First-principles data

Crystal & Space group & measured & Functional & Atomic volume [Å³/atom] \\
\hline
delafossite InCuO2 & R-3m & volume 13.60 Å³/atom (diffraction) & PBEsol & 14 \\
Pb2HfSnO6 & P4mm & - & PBEsol & 14 \\